Simulation summary

We ran r²SCAN+D3(BJ) on KLa₂O₆Ta (R3, no. 146) and found that its calculated maximum bandgap in the neighbourhood of the Fermi energy is 4.196 eV and its calculated ε(lowest unoccupied) − ε(highest occupied) is 4.196 eV.

When the ordered HfAs₀.₅P₀.₅(112̄0) surface (P6₃/mmc, no. 194) (slab thickness = 3.7 Å) is calculated with DFT-PBEsol, the surface formation energy is 1.5 J m-2.

When the (010) surface of Zr2CoNi (P21/m) (6.0 Å film) is calculated with SevenNet-0 (machine-learned potential), the surface formation energy is 1.7 J m-2.

We ran MACE-MPA-0 (machine-learned potential) on Ga₆O₁₈Sc₅Y (P3, no. 143) and found that its Hill shear modulus is 78.67 GPa, its VRH-averaged elastic modulus E is 203.4 GPa, its highest zone-center phonon frequency of the computed cell is 665.0 cm-1, its mixing enthalpy with respect to P63cm YGaO₃ and P63cm ScGaO₃ is 1.870 meV/atom, its VRH Poisson's ratio is 0.293 and its polycrystalline longitudinal elastic wave velocity vl is 7.394 km/s.

We ran r²SCAN+SOC on Zr substituting for W (Zr_W) (11-fold site) in Al₃W (C2/m, no. 12) (Zr doping level: 6.25%) and found that its density of states within about 0.4 eV of the Fermi energy is 0.224 states/eV per atom.

We ran hybrid DFT (HSE06) on a neutral Co vacancy (V_Co) (site 4 of 4) in Co₈NbTa₂W (P3m1, no. 156) (36-atom simulation cell, with respect to the elemental phases) (remark: doubtful: it includes the strain energy of another functional's geometry) and found that its E_form is 1.2 eV.

When undoped GaN (zincblende, F-43m) is measured, the band gap is 3.3 eV (0 K, direct). When Te substituting for Ga (Te_Ga) in zinc-blende gallium mononitride (F4̄3m, no. 216) (sublattice concentration 1/16) is calculated with hybrid DFT (HSE06), the calculated maximum bandgap in the neighbourhood of the Fermi energy is 1.669 eV and the calculated ε(lowest unoccupied) − ε(highest occupied) is 0.000 eV.

We ran PET-OMat-S (machine-learned potential) on HfNiPtZn (I4̄m2, no. 119) (remark: without LO-TO splitting) and found that its maximum zone-center phonon frequency (no LO-TO splitting) is 190 cm-1.

We ran TASK on a nanosheet of C₂FKO₆Pb₂ (P6₃/mmc, no. 194) (2 monolayers) and found that its electron effective mass is 1.08 m_0.

We ran optB88-vdW on a neutral Rh antisite on the Bi site (Rh_Bi) (site 3 of 4) in Bi₈Rh₃Y₄ (P4̄m2, no. 115) (30-atom simulation cell, with respect to the elemental phases) (remark: doubtful: it includes the strain energy of another functional's geometry) and found that its E_form is 1.2 eV.

When S substituting for O (site 4 of 4) in YScTa2O8 (C2) (1 in 16) is calculated with hybrid DFT (HSE06), the calculated maximum bandgap in the neighbourhood of the Fermi energy is 4.301 eV and the calculated ε(lowest unoccupied) − ε(highest occupied) is 4.301 eV.

We ran PET-MAD-S 1.6 (machine-learned potential) on neutral interstitial H (Hᵢ) in ordered Sn₀.₁Ge₀.₃Si₀.₆ (I4̄m2, no. 119) (30-atom simulation cell, with respect to the elemental phases) and found that its E_form is 1.3 eV.

When Mn substituting for Fe (Mn_Fe) (4-fold site) in B₂Fe₃ (P4/mbm, no. 127) (sublattice concentration 1/24) is calculated with PET-OMat-S (machine-learned potential), the substitutional energy is 0.0 eV.

We ran DFT-PBEsol on ordered Cd₀.₆Zn₀.₄Te (Cm, no. 8) and found that its cell volume per atom is 32 Å³ per atom.

When undoped AgAlO2 (Pna21) is measured, the band gap is 2.95 eV (powder). We ran DFT-PBEsol on As substituting for Al (As_Al) in 2H delafossite silver aluminium oxide (As doping level: 12.5%) and found that its calculated maximum bandgap in the neighbourhood of the Fermi energy is 0.260 eV and its calculated ε(lowest unoccupied) − ε(highest occupied) is 0.260 eV.

As measured, ZnS (phase not stated) has an ionisation energy of 7.5 eV (photothreshold). We ran DFT-PBEsol on the 15R-zinc monosulfide(112̄0) surface (R3m, no. 160) (slab thickness = 5.7 Å) and found that its ionisation energy is 6.1 eV.

We ran HSE06+D3(BJ) on ordered Hf₀.₇₅Ti₀.₂₅SeTe (P3m1, no. 156) and found that its density of states within about 0.4 eV of the Fermi energy is 0.211 states/eV per atom.

We ran WC on Zr substituting for Tl (Zr_Tl) in O₆OsPbTl₂ (R3̄, no. 148) (sublattice concentration 1/6) (remark: doubtful: it includes the strain energy of another functional's geometry) and found that its substitutional energy is -6.7 eV.

When the (001) surface of NbV6Mo2 (C2/m) (8.7 Å film) is calculated with DFT-PBEsol, the surface formation energy is 3.0 J m-2.

We ran PBE0@PBE on a nanosheet of Ga₂InSe₂Te (Cm, no. 8) (layer number N = 1) and found that its calculated Eg^dir is 2.670 eV.

When the (100) surface of MnCo4Ni4 (I4/mmm) (3.7 Å film) is calculated with DFT-PBEsol, the surface formation energy is 2.7 J m-2.

When the (110) surface of Hf2ZnIn (P4/mmm) (4.3 Å film) is calculated with MS-PBEl, the density of states within about 0.2 eV of the Fermi energy is 1.643 states/eV per atom.

When the Ag₂CdSeSiTe₃(010) surface (Cm, no. 8) (slab thickness = 8.8 Å) is calculated with TASK, the calculated bandgap energy is 1.7 eV.

When a nanosheet of GeMnS₄ (C2/m, no. 12) (layer number N = 1) is calculated with rVV10, the cleavage energy is 0.4 J m-2.